First-principles data

Compound, Symmetry, System, Functional, Remark, Workfunction [eV], experiment
monoclinic InRuI₆, C2, "two-dimensional crystal, number of layers: 2", BEEF-vdW, -, 5.81, -
TaNb7, I4/mmm, "(100) surface, 11.6 Å film", DFT (r2SCAN), -, 4.62, -
cubic AlCaF₆, Fm3̄m, "(001)-oriented surface, 8.1 Å thick film", DFT (r2SCAN), -, 9.88, -
orthorhombic Ga₅NiSc₆, Cmmm, "(010)-oriented surface, 13.9 Å thick film", DFT-PBEsol, doubtful: the result may have an error that comes from the set-up or the analysis, 3.85, -
cubic NiSc, Pm3̄m, "(110)-oriented surface, 17.7 Å thick film", hybrid DFT (HSE06), -, 3.57, -
face-centered cubic Pd, -, "(111)-oriented surface, 8.9 Å thick film", DFT (LDA), -, 5.70, "work function 5.68 eV (single crystal, (111) face, photoelectron threshold yield in ultrahigh vacuum)"
tetragonal In₆Ni₄La, I4̄2m, "(100)-oriented surface, 10.0 Å thick film", DFT (r2SCAN), -, 4.21, -
AlAu₂, -, "(110) thin film, ≈10 Å thick, Au → Hg substitution at the outermost Au sites", hybrid DFT (HSE06), -, 4.53, -
Ni₈Nb, -, "(100) thin film, around 11 Å thick, {110} surface in the parent cubic setting, substitutional Co on the outermost Ni sites", hybrid DFT (HSE06), doubtful, 4.32, -
rhombohedral Ni₂BaSi, R3̄m, "(101̄0)-oriented surface, 11.6 Å thick film", DFT-PBEsol, -, 3.24, -
tetragonal Al₃Rh₂Fe, P4/mmm, "(101)-oriented surface, 8.3 Å thick film", DFT (r2SCAN), -, 4.12, -
Hf3Ti2C2N3, Imm2, "(010) surface, 4.5 Å film", DFT (r2SCAN), -, 2.45, -
tetragonal SnIn₂Au₄Sb, I4/mmm, "(100)-oriented surface, 8.4 Å thick film", HISS, doubtful, 4.42, -
tetragonal Sc₃Y₄, I4/mmm, "(101)-oriented surface, 13.6 Å thick film", hybrid DFT (HSE06), -, 3.15, -
tetragonal GaCuPt₂, I4/mmm, "(100)-oriented surface, 9.9 Å thick film", DFT-PBEsol, -, 5.03, -
monoclinic Sn₂Mg, C2/m, "(110)-oriented surface, 12.3 Å thick film", DFT-PBEsol, -, 3.71, -